Crystal & Symmetry & System & measured & Functional & Formation energy [eV/atom] \\
\hline
In3GaO6 & R-3 & no spin & - & r2SCAN meta-GGA & -1.89 \\
inverse perovskite Er$_3$InN & - & - & - & DFT (PBEsol) & -1.12 \\
PdTeCl$_2$ & P$\bar{1}$ & - & - & r2SCAN+rVV10 & -0.66 \\
zinc blende calcium telluride & - & - & CaTe (B1, Fm-3m): formation enthalpy = -263.6 kJ/mol (298.15 K) & HSE06 hybrid DFT & -1.59 \\
orthorhombic ZnSnN2 & Pna21 & - & - & r2SCAN+rVV10 & -0.15 \\
LBO (lithium triborate) & Pna2$_1$ & - & formation enthalpy = -1113.7 kcal/mol for Li2B6O10, or -2.683 eV/atom (polycrystal, 298 K, solution calorimetry) & r2SCANh & -2.61 \\
MgHgCd2S4 & I-42m & - & - & r2SCAN meta-GGA & -0.86 \\
La3Ni2B2N3 & I4/mmm & - & - & r2SCAN meta-GGA & -1.15 \\
Ba4Nb2O9 & P63/m & - & - & HSE06 hybrid DFT & -2.98 \\
Th$_6$PdC$_4$ & Cmcm & - & - & r2SCAN meta-GGA & -0.48 \\
Fe$_3$Ni$_4$H & I4mm & - & - & r2SCAN meta-GGA & -0.07 \\
Zr$_5$Cd$_3$ & P4/mmm & - & - & r2SCAN meta-GGA & -0.14 \\
rhombohedral nickel subsulfide & - & - & formation enthalpy = -202.92 kJ/mol (heazlewoodite, 298.15 K) & r2SCAN meta-GGA & -0.43 \\
Hf$_4$N$_3$ & I4/mmm & - & - & r2SCAN meta-GGA & -1.62 \\
W$_2$Si & Fddd & - & - & r2SCAN meta-GGA & -0.15 \\
ordered V$_5$Ge$_{1.5}$Si$_{1.5}$ & Fmm2 & - & - & DFT (PBEsol) & -0.52 \\
Y$_2$(CN$_2$)$_3$ (yttrium carbodiimide) & R$\bar{3}$c & - & - & r2SCAN meta-GGA & -0.93 \\
MgZnSeS & P3m1 & - & - & HSE06 hybrid DFT & -1.15 \\
ordered Hf$_{0.5}$Zr$_{0.5}$N & P6$_3$/mmc & - & - & r2SCAN meta-GGA & -1.99 \\
CuInP$_2$Se$_6$ (CIPSe) & R$\bar{3}$ & - & - & r2SCAN+rVV10 & -0.30 \\
Ta$_3$AlB$_8$ & P6/mmm & - & - & r2SCAN meta-GGA & -0.53 \\
zinc blende boron phosphide & - & - & formation enthalpy = -115.5 kJ/mol (298 K, fluorine combustion calorimetry) & r2SCAN+rVV10 & -0.49 \\
Zr$_2$CO & C2/c & - & - & r2SCAN meta-GGA & -1.95 \\
YbHg2 & P6/mmm & - & - & r2SCAN meta-GGA & -0.52 \\
Sc$_4$Zn$_3$Ga & Im$\bar{3}$m & - & - & r2SCAN meta-GGA & -0.49 \\
Sm$_3$Mg$_2$In & P$\bar{3}$m1 & - & - & r2SCAN meta-GGA & -0.32 \\
B2 TiBe & - & - & - & r2SCAN meta-GGA & -0.16 \\
YbF$_2$ (ytterbium(II) fluoride) & P4$_2$/mnm & spin-restricted & YbF2 (Fm-3m): formation enthalpy = -1184 kJ/mol (298 K) & r2SCAN meta-GGA & -3.92 \\
Mn$_2$AlC & P6$_3$/mmc & - & - & r2SCAN meta-GGA & -0.20 \\
GeO2 & Fdd2 & - & GeO2 (phase not stated): formation enthalpy = -551 kJ/mol (298 K) & r2SCAN+rVV10 & -1.69 \\
Mg$_2$ZnS$_3$ & Cc & - & - & r2SCAN meta-GGA & -1.41 \\
mu-Nb$_6$Fe$_7$ & - & - & - & r2SCAN meta-GGA & -0.03 \\